Simulation summary

We ran DFT-PBEsol on Co_Pt[0] in FeCo2Pt (No. 47) (cell size N_atoms = 32) and found that its N(E) within ~0.4 eV of EF is 1.132 states/eV per atom, its spin polarisation near the Fermi level is -48.16 %, its cell spin magnetic moment is 52.16 μ_B and its max. atomic spin moment ms is 2.715 μ_B. We ran SevenNet-0 (machine-learned potential) on the (11-20) facet of AuFeSe2 (No. 160) (6.2 Å thick film) (remark: doubtful: the cells may differ in a second way, such as a distortion that only some of them made, so their differences needn't come from the stated change) and found that its surface energy per unit area is 0.15 J/m2. When TaSnS2Se2 (No. 6) is calculated with r²SCAN+rVV10, the N(E) within ~0.4 eV of EF is 0.308 states/eV per atom. We ran DFT-PBE on Rh3Co7Ru2 (No. 150) and found that its N(E) within ~0.4 eV of EF is 1.353 states/eV per atom, its spin polarisation near the Fermi level is 3.53 % and its max. atomic spin moment ms is 1.427 μ_B. We ran DFT-PBE on ZrPtSi (No. 62) and found that its cell length a is 6.652 Å, its unit-cell parameter b is 3.924 Å and its unit cell dimension c is 7.608 Å. When it is measured, a = 6.597, b = 3.902, c = 7.54 Å (powder XRD, on the paper's own axes). We ran DFT-PBEsol on the (11-20) facet of Sr2N (distrontium nitride) (No. 166) (7.6 Å thick film) and found that its ionisation energy is 2.19 eV. We ran PBE+D3(BJ) on v_Mo[0] (site 2 of 4) in Mo4S5Se3 (No. 156) (cell size N_atoms = 36) and found that its calculated gap between the highest occupied and lowest unoccupied levels is 0.000 eV. We ran rev-vdW-DF2 on an atomically thin sheet of GeBiSbTe4 (No. 160) (1-layer-thick film) (remark: doubtful) and found that its ionisation energy is 4.84 eV. We ran DFT-PBE on In substituting for Si in Si4GeC3 (P-43m) (1 in 16) (remark: doubtful) and found that its substitution energy is 1.73 eV. We ran HSE06@PBE on the (10-10) facet of Zn2SSe (No. 186) (10.3 Å thick film) and found that its calculated lowest direct band-gap energy E_dir is 2.576 eV. We ran DFT-PBEsol on Br_Se in Ni2TlSe2 (No. 139) (1 of 10 replaced) and found that its N(E) within ~0.4 eV of EF is 0.709 states/eV per atom. When a neutral I vacancy in a sheet of YCI (24-atom cell) is calculated with DFT-PBEsol (remark: doubtful), the WF is 4.02 eV. When the (010) surface of InTe (C2/m) (4.4 Å film) is calculated with DFT-PBEsol, the ionisation energy is 5.13 eV. When Br_S (site 3 of 5) in Ta2Mo2S5Te3 (No. 8) (1 of 10 replaced) is calculated with PBE+D3(BJ), the substitution energy is 0.10 eV. When WMoSe4 (P-6m2) (under +2.4% of biaxial strain in the (0001) plane) is calculated with r²SCAN+rVV10, the calculated widest band gap in the vicinity of the Fermi level is 0.872 eV and the calculated gap between the highest occupied and lowest unoccupied levels is 0.872 eV. When Mo0.5W0.5Se2 (monolayer, P63/mmc) is measured, the optical gap is 1.63 eV (monolayer, 12 K, photoluminescence). When the (010) facet of monoclinic digallium trisulfide (9.6 Å thick film) is calculated with HSE06@PBE, the calculated lowest direct band-gap energy E_dir is 2.983 eV. In the lab, bulk Ga2S3 (Cc) shows a band gap of 3.2 eV.